Simulation summary

crystal & space group & case & observed & theory & remark & result \\
\hline
yttrium sulfide (Y$_2$S$_3$) & Pnma & As$_{\mathrm{S}}$ (5-fold site), 8.33% As & undoped Y2S3 (monoclinic, P21/m): band gap = 2.58 eV & HSE12s & - & computed widest DOS gap near the Fermi level E$_F$ 0.493 eV; computed electronic gap between occupied and empty levels 0.493 eV; total spin magnetic moment of the cell 1 Bohr magnetons; maximum local spin moment 0.490 Bohr magnetons \\
GaAl$_4$B$_3$N$_8$ & Cm & - & - & HSE06 hybrid DFT & - & computed widest DOS gap near the Fermi level E$_F$ 5.531 eV; computed electronic gap between occupied and empty levels 5.531 eV \\
silver copper aluminum sulfide (AgCuAl$_2$S$_4$) & I$\bar{4}$2m & In$_{\mathrm{Al}}$, 1 in 8 & - & B3PW91 & - & computed widest DOS gap near the Fermi level E$_F$ 2.625 eV; computed electronic gap between occupied and empty levels 2.625 eV \\
ZrWMoS6 & - & neutral S vacancy (next to 2 Mo and 1 W) in a sheet, 27-atom cell & - & HSE06 hybrid DFT & doubtful & computed widest DOS gap near the Fermi level E$_F$ 0.495 eV \\
Cu$_2$HfSSe$_2$ & P$\bar{1}$ & S$_{\mathrm{Se}}^{0}$ (6-fold site), 24-atom cell & - & DFT (PBEsol) & - & computed widest DOS gap near the Fermi level E$_F$ 0.512 eV; computed electronic gap between occupied and empty levels 0.512 eV \\
InGa2Al5P8 & Pm & B substituting for Al (site 3 of 5), 1 in 10 & - & HSE06 hybrid DFT & - & computed widest DOS gap near the Fermi level E$_F$ 1.987 eV; computed electronic gap between occupied and empty levels 1.987 eV \\
sodium titanium fluoride (Na$_2$TiF$_6$) & P$\bar{3}$1m & V$_{\mathrm{Na}}^{0}$, 27-atom cell & - & r2SCAN meta-GGA & - & computed widest DOS gap near the Fermi level E$_F$ 5.045 eV; computed electronic gap between occupied and empty levels 0.000 eV \\
CrVP2O8F2 & P-1 & neutral P vacancy, 28-atom cell & - & r2SCAN meta-GGA & doubtful & computed widest DOS gap near the Fermi level E$_F$ 0.938 eV \\
MgZn4O5 & R3m & Cl substituting for O (site 2 of 5), 1 in 20 & Mg0.2Zn0.8O (wurtzite, P63mc): band gap = 3.58 eV (film, 300 K, UV-Vis transmittance and reflectance) & HSE06 hybrid DFT & - & computed widest DOS gap near the Fermi level E$_F$ 2.212 eV; computed electronic gap between occupied and empty levels 0.000 eV \\
wurtzite-stannite ZnCu2GeS4 & Pmn2_1, no. 31 & Ga substituting for Zn, doped with 25% gallium & undoped ZnCu2GeS4 (Pmn21): band gap = 2.02 eV (300 K, polarized absorption) & DFT (PBEsol) & - & computed widest DOS gap near the Fermi level E$_F$ 0.229 eV; computed electronic gap between occupied and empty levels 0.000 eV \\
NaHF$_2$ & Pnnm & Hg$_{\mathrm{Na}}$, 1 in 8 & - & HSE06 hybrid DFT & - & computed widest DOS gap near the Fermi level E$_F$ 3.860 eV; computed electronic gap between occupied and empty levels 1.481 eV; total spin magnetic moment of the cell 1 Bohr magnetons; maximum local spin moment 0.527 Bohr magnetons \\
Cd$_2$Zn$_3$S$_3$Se$_2$ & Imm2 & S$_{\mathrm{i}}^{0}$, 30-atom cell & - & HSE06 hybrid DFT & - & computed widest DOS gap near the Fermi level E$_F$ 2.033 eV; computed electronic gap between occupied and empty levels 2.033 eV \\